DFT results

With DFT-HSE06, we obtain for monoclinic PtSi2O4 (P21/c) (-3% uniaxial deformation along [100], cell otherwise fixed) a calculated smallest direct gap of 2.316 eV.
Calculations on Ge2Te3 (P1) with DFT-HSE06 yield a calculated smallest direct gap of 0.933 eV.
With DFT-HSE06, we obtain for Ge3Si3N8 (R3) (-3% uniaxial strain along [0001]) a calculated smallest direct gap of 4.844 eV, an energy relative to the unstrained cell of 14.38 meV/atom and a uniaxial stress, positive in tension of -14.68 GPa.
With PBE0@PBE, we obtain for A-La2O3 (-1% axial strain in the [11-20] direction) a calculated smallest direct gap of 6.570 eV. In the lab, La2O3 (C-form, Ia-3) shows an optical gap of 5.6 eV (film, onset of strong absorption, UV absorption edge).
With SCAN, we obtain for tetragonal C5H12Te4 (I-4) a calculated smallest direct gap of 2.622 eV.
Calculations on Cd5ZnSSe5 (P3m1) (-1% biaxial strain in the (0001) plane) with DFT-HSE06 yield a calculated smallest direct gap of 1.537 eV, a hole mass (harmonic mean over directions) of 0.340 m_e, an energy relative to the unstrained cell of 1.750 meV/atom and a mean in-plane stress, positive in tension of -0.876 GPa.
Calculations on rhombohedral Mg4ZnS5 (R3m) (+1.5% uniaxial deformation along [11-20], cell otherwise fixed) with LAK yield a calculated smallest direct gap of 3.588 eV.
Calculations on rhombohedral NaCdF3 (R3c) (in the NaHgF3 lattice) with DFT-HSE06 yield a calculated smallest direct gap of 5.429 eV.
Calculations on monoclinic Cs2Cu2Cd2Se3S (Cm) (+0.75% axial strain in the [100] direction) with DFT-HSE06 yield a calculated smallest direct gap of 3.176 eV, a hole mass (harmonic mean over directions) of 1.050 m_e, an energy relative to the unstrained cell of 0.117 meV/atom and a uniaxial stress, positive in tension of 0.160 GPa.
Calculations on orthorhombic Cu2GeS3 (Imm2) with DFT-HSE06 (remark: doubtful) yield a calculated smallest direct gap of 0.607 eV. In the lab, Cu2GeS3 (Cc) shows a band gap of 1.59 eV (exciton photoluminescence).
Calculations on monoclinic W4Se5S3 (Cm) (+0.75% axial strain in the [010] direction) with rev-vdW-DF2 yield a calculated smallest direct gap of 1.321 eV.
Calculations on monoclinic C5H8Te3 (C2/c) (at a pressure of 4 GPa) with GW (G0W0 from r²SCAN) yield a calculated smallest direct gap of 1.371 eV.